{"compound": "Tl3SbCl6", "space_group": "Fm-3m", "system": "at 6 GPa", "method": "AM05", "volume per atom [Å3/atom]": 29.0}
{"compound": "Sb2Se3", "system": "sheet", "method": "r2SCAN+D4", "CBM depth below vacuum [eV]": 4.80}
{"compound": "MoNb", "space_group": "Pm-3m", "method": "MS2", "volume per atom [Å3/atom]": 16.5}
{"compound": "ZrSe2", "system": "ultrathin sheet", "method": "DFT (PBEsol)", "⟨dNN⟩ [angstrom]": 2.673, "vertical height h between the lowest and highest atoms [angstrom]": 3.159, "unit cell dimension a [angstrom]": 3.735, "mean distance between the zirconium site and the 6 closest atoms [angstrom]": 2.673}
{"compound": "cubic ZrCaO3", "system": "starting from the Pm-3m structure", "experiment": "volume 12.99 Å³/atom (diffraction)", "method": "MACE-MPA-0+D3(BJ) (machine-learned potential)", "volume per atom [Å3/atom]": 14.2}
{"compound": "ZnSn3O4", "space_group": "C2/m", "method": "rev-vdW-DF2", "electron effective mass [m₀]": 0.34}
{"compound": "B2AlAs3", "space_group": "Imm2", "method": "vdW-DF", "theoretical band-gap energy [eV]": 1.10}
{"compound": "SnHfPb2O6", "space_group": "Pmm2", "method": "DFT (PBEsol)", "unit cell dimension a [angstrom]": 4.109, "b lattice parameter [angstrom]": 5.772, "c-axis lattice parameter [angstrom]": 5.864, "ρ_calc [g/cm³]": 9.643, "⟨dNN⟩ [angstrom]": 2.104}
{"compound": "Bi2Te3", "system": "ultrathin sheet, under an in-plane biaxial strain of +1%", "method": "DFT (PBE)", "total energy per atom referenced to zero strain [meV per atom]": 1.280, "mean in-plane 2D stress (positive = tensile) [N/m]": 0.651}
{"compound": "AlBN2", "space_group": "R3m", "method": "DFT (LDA)", "incompressibility [GPa]": 264}
{"compound": "BiTaCaO6", "space_group": "F-43m", "method": "DFT (PBE)", "volume per atom [Å3/atom]": 15.1}
{"compound": "RhCo3Si4", "space_group": "R3", "method": "DFT (PBEsol)", "remark": "doubtful: it includes the strain energy of another functional's geometry", "heat of formation [eV atom⁻¹]": -0.71}
{"compound": "ordered GeHf0.5Zr0.5O3", "space_group": "P4/mmm", "method": "DFT (PBE)", "remark": "doubtful", "hole conductivity effective mass (directional harmonic mean) [m₀]": 1.665}
{"compound": "Ti2ZrPb3O9", "space_group": "P4mm", "system": "uniaxial strain ε = +2.4% along [001]", "method": "DFT (PBE)", "hole conductivity effective mass (directional harmonic mean) [m₀]": 0.662, "total energy per atom referenced to zero strain [meV per atom]": 0.486, "axial stress under uniaxial loading (tensile positive) [GPa]": 0.466}
{"compound": "BiI", "space_group": "P63/mmc", "experiment": "BiI (C2/m): volume 39.31 Å³/atom (diffraction)", "method": "DFT (LDA)", "volume per atom [Å3/atom]": 44.8}
{"compound": "Al3Cu", "space_group": "P4/mmm", "method": "r2SCAN+D4", "heat of formation [eV atom⁻¹]": -0.09}